Computed values

1. C10H6Br6N2O2 [P-1]: evGW0@PBEsol calculated energy gap 4.03 eV
2. AlSnSb [P-3m1], on the lattice of AlGeSb: hybrid DFT (HSE06) calculated energy gap 0.76 eV
3. YAgSe2 [R-3m], on the lattice of ScAgSe2: hybrid DFT (HSE06) calculated energy gap 1.90 eV
4. WMo3VC5 [Amm2]: optB88-vdW calculated energy gap 0.00 eV
5. YbOCl (ytterbium oxychloride) [R-3m]: LAK (remark: 4f levels left out) calculated energy gap 5.30 eV
6. AgAlS2 (silver aluminium sulfide) [Fdd2]: hybrid DFT (HSE06) calculated energy gap 3.14 eV; vs experimental value: AgAlS2 (chalcopyrite, I-42d): band gap 3.13 eV
7. ZrCrSb [Pnma], -0.8% uniaxial strain along [010]: TM calculated energy gap 0.00 eV
8. Nb7Si [I4/mmm]: vdW-DF-cx calculated energy gap 0.00 eV
9. CaAl2S4 (calcium thioaluminate) [I422], +1.6% uniaxial strain along [100]: hybrid DFT (HSE06) calculated energy gap 4.59 eV; vs experimental value: unstrained CaAl2S4 (Fddd): band gap 4.83 eV (single crystal, 13 K, optical absorption)
10. Mg2In3GaO8 [R-3m]: r2SCAN0 calculated energy gap 4.87 eV
11. alpha-Al4SiC4, -1% biaxial strain in the (0001) plane: MS2 calculated energy gap 1.30 eV; vs experimental value: unstrained Al4SiC4 (hexagonal, P63mc): band gap 2.4 eV (single crystal, UV-Vis-NIR transmittance)
12. vacancy-ordered double perovskite cesium chloroplatinate, +0.8% uniaxial strain along [110]: evGW0@r2SCAN calculated energy gap 5.04 eV; vs experimental value: unstrained Cs2PtCl6 (Fm-3m): optical gap 2.16 eV (powder)
13. CaMg2Ge2 [I4/mmm]: hybrid DFT (HSE06) calculated energy gap 0.00 eV
14. delafossite LaCuO2 [R-3m], -1.5% biaxial strain in the (11-20) plane: r2SCAN0 calculated energy gap 4.70 eV
15. Mg2Zn4Se5Te [Cm]: hybrid DFT (HSE06) calculated energy gap 2.05 eV
16. ScGeBiTe4, two-dimensional structure: evGW0@r2SCAN (remark: doubtful: the step to a band edge, which was taken from another method's bands, may not hold here) calculated energy gap 1.54 eV
17. LaAgSbF [P4/nmm], -3% uniaxial strain along [001]: hybrid DFT (HSE06) calculated energy gap 0.21 eV
18. K7Ag5Sb4O16 [P2]: r2SCANh calculated energy gap 2.18 eV
19. HfW2S8 [P-3m1]: HSE06+D3(BJ) calculated energy gap 1.40 eV
20. GaAs5 [Cc], at 8 GPa: rev-vdW-DF2 calculated energy gap 0.00 eV
21. In3Al2P2N2As [Pm], +1% uniaxial strain along [001]: hybrid DFT (HSE06) calculated energy gap 0.00 eV
22. BaSrAg2O8 [P1]: DFT (PBEsol) calculated energy gap 0.81 eV
23. C26H10F4S4 [P2_1/c]: rVV10 calculated energy gap 1.86 eV
24. W2GaC [P6_3/mmc]: MS1 calculated energy gap 0.00 eV